crystal	space group	system	experiment	theory	volume [Å³/atom]
Ra2BaTiS5	Fmmm	-	-	r2SCAN+rVV10	28.6
barium manganite	R-3m	-	BaMnO3 (P63/mmc): volume 13.03 Å³/atom (diffraction)	r²SCAN	12.6
LiMgCoH6	P4/nmm	-	-	r²SCAN	7.2
LiCaLa3Ge3	P-31m	-	-	r²SCAN	28.5
Rh2Sb	Fm-3m	-	Rh2Sb (Pnma): volume 15.89 Å³/atom (diffraction)	r²SCAN	18.0
Hf2NiAsP	P6_3/mmc	-	-	r²SCAN	16.3
KZnSb	P4/nmm	-	KZnSb (P63/mmc): volume 31.24 Å³/atom (diffraction)	PBE	29.8
KSiBO4	Cm	-	-	r²SCAN	11.8
BaSrCaP2	Cmc2_1	-	-	r2SCANh	31.8
LiTaPd2	C2/m	without spin polarization	-	r²SCAN	15.0
Th7Sb4Te8	Pm	-	-	r2SCAN+rVV10	31.2
lithium fluoroborate	I-42m	-	LiBF4 (P3121): volume 12.67 Å³/atom (200 K, diffraction)	r2SCAN+rVV10	9.9
Co2VSb	Fm-3m	-	-	r²SCAN	13.4
Mn2TlSbTe	I4mm	-	-	HSE06	30.5
Tl3MnBr5	Cmcm	-	-	r2SCAN+rVV10	30.2
K3AlZrBr10	P1	-	-	r²SCAN	37.1
TlCuHgSe2	I-4m2	-	-	r2SCAN+rVV10	23.7
CuMnWO6	P2_1	-	-	r²SCAN	10.3
BeMnSiO4	I-4	-	-	r2SCAN+U	10.7
RbInSn2Se6	Cmcm	-	-	r2SCAN+rVV10	32.8
Cd3PI3	Cmc21	-	-	PBE	38.1
KBiHf2O6	Pmc2_1	-	-	PBE	14.5
RbLiBeF4	P63	-	-	r²SCAN	14.3
Tm3SiN	Imma	-	-	r²SCAN	19.4